Computed values

Calculations on WMo2 in Fmmm with DFT-r2SCAN yield a N(E) within ~0.2 eV of EF of 0.529 states/eV per atom, a Fermi velocity averaged over the Fermi surface of 7.440 10⁵ m/s, a modulus of rigidity (Hill average) of 138.2 GPa, a Hill Young's modulus EH of 357.5 GPa, a ν_VRH of 0.293 and a polycrystalline longitudinal sound velocity of 5.992 km s⁻¹.
Calculations on Ti3Te4 in R-3m with r2SCAN+rVV10 yield an atomic volume of 26.3 Å³ per atom.
With DFT-PBEsol, we obtain for LaPd2Al3 in P6/mmm a C33 of 215.3 GPa, a C44 of 59.71 GPa, a ν_VRH of 0.285, a polycrystalline longitudinal sound velocity of 5.409 km s⁻¹, a S-wave velocity of the polycrystalline material of 2.965 km s⁻¹ and an elastic Debye temperature θD of 374.1 K.
With DD-RSH-CAM, we obtain for CsYSSe in R3m (lattice fixed to that of CsScSSe) a theoretical band-gap energy of 2.94 eV.
Calculations on ZnAl4P4S in R3m with DFT-PBEsol yield an orientationally averaged effective hole mass (harmonic average) of 0.435 mₑ, a modulus of rigidity (Hill average) of 43.38 GPa, a Hill Young's modulus EH of 111.1 GPa, a C11 of 150.8 GPa and a C12 of 55.38 GPa.
Calculations on CuAgHgGeS4 in I-4 with PBEsol+D3(BJ) yield an enthalpy of formation of -0.34 eV per atom.
With GFN1-xTB (tight binding), we obtain for ordered In0.25Ga0.75N in P-43m an excess enthalpy over a mechanical mixture of F-43m GaN and F-43m InN of -50.90 meV/atom.
With r2SCAN+D3(BJ), we obtain for HfPtSe3Te in P3m1 an enthalpy of formation of -0.97 eV per atom.
With DFT (LDA), we obtain for Ba2HFI2 in P-4m2 (+0.8% uniaxial strain along [110]) a theoretical band-gap energy of 3.32 eV.
With DFT-HSE06, we obtain for zinc telluride in P6422 an atomic volume of 26.1 Å³ per atom. Measurements on ZnTe (F-43m) find a volume of 28.22 Å³/atom (diffraction).
With mBJ, we obtain for BaZrP2O8 in C2/m (lattice fixed to that of BaGeP2O8) a theoretical band-gap energy of 5.57 eV.
Calculations on Cd2Hg4STe5 in P3m1 (+1% strain applied along the [1-100] axis) with PET-MAD-S 1.6 (machine-learned potential) (remark: without LO-TO splitting) yield a highest Γ-point phonon frequency of 255 cm-1.
With optB88-vdW, we obtain for ordered Zr0.25Hf0.75C in Pmmm (remark: doubtful: it includes the strain energy of another functional's geometry) an enthalpy of formation of -1.10 eV per atom.
Calculations on NbSi4GeC4 in Cm with DFT-HSE06 yield an atomic volume of 12.5 Å³ per atom.
Calculations on YCu3Si2 in Cmmm with DFT-PBEsol yield a polycrystalline longitudinal sound velocity of 5.857 km s⁻¹, a S-wave velocity of the polycrystalline material of 3.256 km s⁻¹ and an elastic Debye temperature θD of 444.2 K.
Calculations on copper germanium sulfide in Cmc21 with MGGAC (remark: doubtful) yield a me* of 0.22 mₑ.